PBEsol predicts that AgCuGa2Se4 (I-4) (+1% biaxial strain in the (001) plane) has a lattice parameter a of 5.797 angstrom, a unit-cell edge length c of 11.05 angstrom, a crystal density of 5.604 g/cm³, an avg. NN distance rNN of 2.443 angstrom, a distance from gallium to the closest atom in its first coordination shell of 2.440 angstrom and a maximum first-shell bond length around gallium of 2.456 angstrom.

PBEsol predicts that corundum-type Mg4Ta2O9 (-1.2% biaxial strain parallel to (11-20)) has a total energy per atom referenced to zero strain of 3.100 meV atom⁻¹ and an avg. in-plane stress (+ = tension) of -3.626 GPa.

As measured, unstrained Ba2YNbO6 (Fm-3m) has a volume of 14.99 Å³/atom (diffraction). PBEsol gives double perovskite BYNO (uniaxial [111] strain of -3%) a mean atomic volume of 14.7 A^3/atom.

PBE gives rhombohedral PbHgSe2 (No. 166) (pressure: 1.5 GPa) an average electron speed at the Fermi level of 4.685 10⁵ m/s.

In the lab, Li2Te (Fm-3m) at ambient pressure shows a volume of 22.93 Å³/atom (diffraction). r2SCAN gives antifluorite lithium telluride (pressure: 2 GPa) a mean atomic volume of 21.5 A^3/atom.

PBE predicts that trigonal LiCrPBr (No. 156) (+1.5% biaxial strain parallel to (0001)) has a net magnetization of 0.75 Bohr magnetons per atom.

MACE-MPA-0 (machine-learned potential) gives monoclinic Mg4ZrSiO8 (No. 12) a formation enthalpy of -2.90 eV per atom.

PBE+D3(BJ) predicts that tetragonal AgCuAl6 (No. 123) (+1.6% biaxial strain parallel to (001)) has a mean density of states in a window of roughly ±0.2 eV centred on EF of 0.375 states/eV per atom.

PBEsol predicts that Mg2GeSiO6 (R3) has a theoretical band gap of 4.59 eV.

GFN1-xTB (tight binding) gives rhombohedral RuCo2NiSi8 (No. 160) (pressure: 7.5 GPa) a mean atomic volume of 13.9 A^3/atom.

PET-OMat-S (machine-learned potential) gives tetragonal ZnCdTe2 (No. 123) a mean atomic volume of 26.7 A^3/atom.

LDA gives Sr2MoCrO6 (P4/mmm) (+2% biaxial strain in the (001) plane) (remark: not the ground state) a lattice strain perpendicular to the (001) planes of -1.245 %.

PBE predicts that monoclinic PtNi3 (No. 10) has a theoretical band gap of 0.00 eV.

In the lab, LiYO2 (P21/c) shows a = 6.116, b = 6.189, c = 6.197 Å (structure determination, on the paper's own axes). In the lab, unstrained LiYO2 (phase not stated) shows a density of 4.12 g/cm³. PBEsol predicts that monoclinic LiYO2 (P21/c) (-2.4% uniaxial strain along [010]) has a lattice parameter a of 6.213 angstrom, a unit cell dimension b of 5.945 angstrom, a unit-cell edge length c of 6.328 angstrom, a crystal density of 4.185 g/cm³, an avg. NN distance rNN of 1.965 angstrom and a distance from yttrium to the closest atom in its first coordination shell of 2.191 angstrom.

LDA gives monoclinic Cs2Pb2Cl3Br3 (No. 8) a ⟨dNN⟩ (Pb site, 6-fold coordination) of 2.843 angstrom.

MACE-MPA-0 (machine-learned potential) gives monoclinic GaSc3O6 (No. 8) a mean atomic volume of 11.9 A^3/atom.